Föppl-structure LiO, (10-10) plane strained biaxially by +1.6% | DFT-r2SCAN | volume 8.1 A^3/atom [experiment: unstrained LiO (P63/mmc): volume = 8.47 Å³/atom (diffraction)]
MnPt5 (Cmmm) | DFT-r2SCAN | volume 15.1 A^3/atom
NaLaSnO4 (P4/nmm) | DFT-PBEsol | volume 14.5 A^3/atom
hexagonal-diamond Ge, [1-100] axis strained uniaxially by -1% | rSCAN | volume 22.7 A^3/atom [experiment: unstrained Ge (Fd-3m): volume = 22.63 Å³/atom (298 K, diffraction)]
HgZn4STe4 (I-4) | DFT-r2SCAN | volume 27.6 A^3/atom
Pd2CuZn6 (#189) | MACE-MPA-0 (machine-learned potential) | volume 14.5 A^3/atom
LiScAuGa (#216) | DFT-r2SCAN | volume 16.2 A^3/atom
Y2ZnGeO6 (#148) | DFT-PBEsol | volume 11.1 A^3/atom
TaNb5As2P4 (#1) | PET-MAD-S 1.6 (machine-learned potential) | volume 16.5 A^3/atom
ordered MgS0.6Te0.4 (#44) | PBEsol+D3(BJ) | volume 26.0 A^3/atom
Hf2ZrSSe5 (#8), (001) plane strained biaxially by +1% | rVV10 | volume 25.8 A^3/atom
Ag4Al3 (#71), (001) plane strained biaxially by +2% | DFT-HSE06 | volume 17.0 A^3/atom
AgAlSe2 (#115) | DFT-PBEsol | volume 24.1 A^3/atom [experiment: AgAlSe2 (I-42d): volume = 23.83 Å³/atom (diffraction)]
Tl4H2SeSBr2 (#6) | DFT-r2SCAN | volume 27.8 A^3/atom
Zr3ScAu4 (#107) | DFT-HSE06 | volume 19.8 A^3/atom
LiAg2In3O6 (C2/m) | DFT-PBEsol | volume 14.4 A^3/atom
ZrSc3In2Al2 (#107) | DFT-r2SCAN | volume 20.7 A^3/atom
cubic Pt3Al, (110) plane strained biaxially by +0.8% | CHGNet 0.3.0 (machine-learned potential) | volume 15.2 A^3/atom
Ba3SrTaNbO9 (#156) | r²SCAN+D3(BJ) | volume 15.4 A^3/atom
SrMg2PtGe (#107) | SG4 | volume 22.2 A^3/atom
Na2AuPO4 (#121) | DFT-PBEsol | volume 13.7 A^3/atom
delafossite AgAlO2 (#166), (0001) plane strained biaxially by +0.8% | OFR2 | volume 11.1 A^3/atom [experiment: unstrained AgAlO2 (P63/mmc): volume = 11.09 Å³/atom (diffraction)]
Pt3Cu2 (#166), external pressure of 8 GPa | DFT-r2SCAN | volume 13.5 A^3/atom
WPt3 (#47) | DFT-HSE06 | volume 15.1 A^3/atom
Cs4ZnP2 (#166), (0001) plane strained biaxially by +0.8% | SevenNet-l3i5+D3(BJ) (machine-learned potential) | volume 44.2 A^3/atom
CsLiHgSe2 (#119) | DFT-r2SCAN | volume 28.9 A^3/atom
ordered Cs0.5Rb0.5SrBi (#99) | DFT-PBEsol | volume 47.5 A^3/atom
In2SSeTe (#8) | DFT-r2SCAN | volume 31.6 A^3/atom
ZrNbVN3 (P-3m1) | r²SCAN+rVV10 | volume 10.4 A^3/atom
Hf2S (#194), (10-10) plane strained biaxially by +1.2% | DFT-HSE06 | volume 19.7 A^3/atom
ZnSe (#87) | MACE-MPA-0 (machine-learned potential) | volume 28.2 A^3/atom [experiment: ZnSe (F-43m): volume = 22.55 Å³/atom (diffraction)]
RuPdNi2Si2 (#99) | SCAN | volume 12.0 A^3/atom